Li₂Sr₂ScGaN₄ in P2₁, #4 by r2SCAN -> ρ_calc 4.30 g/cc, E_compound − E_competing phases 34 meV per atom, atomisation energy per atom 4.26 eV/atom
NaNd3SiS7 in P63, (30-31) surface by r2SCAN -> surface energy 0.79 J m-2
CsTaWO6 in P4122 by r2SCAN -> formation energy from the elements -2.73 eV/atom
CoCu₆Sn₆Sb₂ in P-3m1, #164 by r2SCAN -> compression modulus 77 GPa
molybdenum(III) oxide (Mo₂O₃) in Pbcn, #60 by r2SCAN+U -> largest atom-resolved magnetic moment 1.69 μ_B, J_s 0.00 T, ferromagnetic stabilization energy relative to the lowest competing magnetic order -155 meV per magnetic atom
Ca3VO4 in I4/mmm by r2SCAN+U -> compression modulus 127 GPa
KGdH₄ in Pnma, #62 by HSE06 -> calculated E_g^dir 4.16 eV
Be₂GaPN₄ in Pmn2₁, #31 by evGW0 from r2SCAN -> minimum vertical QP gap in eigenvalue-only self-consistent GW with fixed W (evGW0) 7.22 eV
ScNiAs in Pnma, #62 by r2SCAN (remark: another defect is cheaper) -> ΔE for the lowest-energy site swap of two unlike atoms 3.58 eV
Ca₂Mg₉Rh₄ in I4/mmm, #139 by r2SCAN -> formation energy from the elements -0.35 eV/atom
Ca₅Mg₄V₆O₂₄ (101) surface in I4₁22, #98 by r2SCAN (remark: may be polar) -> surface energy 1.17 J m-2
HfMoCo₂Si₂ in Pmc2₁, #26 by r2SCAN+rVV10 -> G-modulus 132 GPa, E 332 GPa
Sc₅O₄N₂ in P-3m1, #164 by r2SCAN -> formation energy from the elements -2.99 eV/atom
Ir₃Pt₅P₃ (10-11) surface in R3m, #160 by r2SCAN -> surface energy 1.51 J m-2
manganese aluminate spinel by r2SCAN+U -> compression modulus 199 GPa [experimental value: bulk modulus = 200 GPa (single crystal, Brillouin scattering)]
LiSbS2 in Pnma by rev-vdW-DF2 -> formation energy from the elements -0.75 eV/atom
CsNaLi₆Si₈O₂₀ in Pm, #6 by r2SCAN+rVV10 -> formation energy from the elements -2.81 eV/atom
NaV2O5 in Pmmn by r2SCAN -> volume per atom 12.1 A^3/atom [experimental value: volume = 12.12 Å³/atom (diffraction)]
BaBeO₂ in Cmcm, #63, Au in an interstitial position by r2SCAN, against HSE06's band edges -> donor level below the CBM 1.89 eV, ionisation energy of the defect's deepest level with respect to the closer band edge 1.89 eV, acceptor ionization energy 2.48 eV
chalcopyrite lithium gallium telluride by HSE06 -> calculated E_g^dir 2.58 eV, bandgap calculated with spin–orbit coupling (SOC) 2.22 eV [experimental value: band gap = 2.31 eV (chalcopyrite)]
orthorhombic potassium thioantimonate by r2SCAN+rVV10 -> compression modulus 19 GPa
LaPd₅ (10-12) surface in P6/mmm, #191 by r2SCAN -> workfunction 4.13 eV
Hg5Cd5Te2S8 in P-4 by r2SCAN+rVV10 -> net magnetization 0.00 μB per atom
ScTe₂ in C2/m, #12 by rev-vdW-DF2 -> net magnetization 0.00 μB per atom